Compound	Symmetry	Case	Functional	Remark	Result	measured
O3-NaCoO2	R-3m	-	DFT (PBEsol)	doubtful	mean electron effective mass 1.06 m_e	-
cubic Ru₇Ni	#229	-	PET-OMat-S (machine-learned potential)	-	volume 13.9 Å³/atom	-
rhombohedral Hf₂ZrS₆	#148	-	r2SCAN meta-GGA	-	theoretical band gap 1.08 eV	-
orthorhombic Pb₂SnTiO₆	#38	-	RPBE	doubtful: it includes the strain energy of another functional's geometry	formation energy -1.66 eV/atom	-
tetragonal PbZnO₂	#129	-	DFT (PBE)	doubtful: it includes the strain energy of another functional's geometry	formation energy -1.11 eV/atom	-
hexagonal boron nitride (BN)	#187	(0001) biaxial strain, ε = +1.5%	DFT-LDA	-	volume 8.9 Å³/atom	unstrained BN (F-43m): volume = 5.91 Å³/atom (diffraction)
rhombohedral ordered InGa₀.₅Al₀.₅S₃	#146	-	DFT (PBEsol)	-	volume 19.6 Å³/atom	-
HfVSiGeTe8	-	sheet	DFT (PBE)	doubtful	electron affinity 4.19 eV	-
orthorhombic Co₄Pt₃Pd	#47	at 12 gigapascals	DFT-LDA	-	net magnetic moment 1.02 μB/atom	-
Li2NiH4	I4/mmm	-	DFT (PBE)	without LO-TO splitting	highest zone-center phonon frequency 1865 cm-1	-
trigonal TiMo₄Cr₃N₈	#156	(0001) biaxial strain, ε = -1.5%	DFT (PBEsol)	-	volume 8.9 Å³/atom	-
LiAuSb	P4/nmm	-	BLYP	-	formation energy -0.29 eV/atom	-